With PET-OMat-S (machine-learned potential), we obtain for orthorhombic AlIn3Pd2 (space group #65) a cell volume per atom of 21.4 Å³/atom.

Calculations on Ni2Pd (space group P-6m2) with SevenNet-l3i5 (machine-learned potential) yield a cell volume per atom of 12.5 Å³/atom.

With GFN1-xTB (tight binding), we obtain for brookite titanium dioxide (space group #61) ((001) in-plane biaxial strain of -0.5%) a cell volume per atom of 9.5 Å³/atom. When unstrained TiO2 (Pbca) is measured, the volume is 10.72 Å³/atom (diffraction).

With DFT (LDA), we obtain for cubic Ga4Fe (space group #229) (remark: doubtful) a cell volume per atom of 16.0 Å³/atom.

With DFT (LDA), we obtain for Ti (space group P6/mmm) a cell volume per atom of 15.8 Å³/atom. Experiment gives Ti (P63/mmc) a volume of 17.64 Å³/atom (diffraction).

Calculations on monoclinic Sn2Ge3Si7 (space group #8) with DFT (r2SCAN) yield a cell volume per atom of 22.8 Å³/atom.

Calculations on orthorhombic Fe2PSe5 (space group #74) with DFT (r2SCAN) (remark: doubtful: the cell isn't fully relaxed) yield a cell volume per atom of 24.1 Å³/atom.

Calculations on rhombohedral CrNaSe2 (space group #166) with MACE-MPA-0 (machine-learned potential) yield a cell volume per atom of 21.3 Å³/atom. Measurements on it find a volume of 20.50 Å³/atom (300 K, diffraction).

Calculations on trigonal Pt2Rh (space group #164) with PET-OMat-S (machine-learned potential) yield a cell volume per atom of 15.1 Å³/atom.

With MACE-MPA-0 (machine-learned potential), we obtain for orthorhombic MoW (space group #65) ((100) in-plane biaxial strain of -1%) a cell volume per atom of 15.7 Å³/atom.

Calculations on body-centered tetragonal zinc oxide ((001) in-plane biaxial strain of +1%) with DFT-PBEsol yield a cell volume per atom of 12.5 Å³/atom. Measurements on unstrained ZnO (P63mc) find a volume of 11.90 Å³/atom (293 K, diffraction).

With PBE+D3(BJ), we obtain for MoSSe (space group P-6m2) (-1.6% uniaxial strain along [1-100]) a cell volume per atom of 18.3 Å³/atom.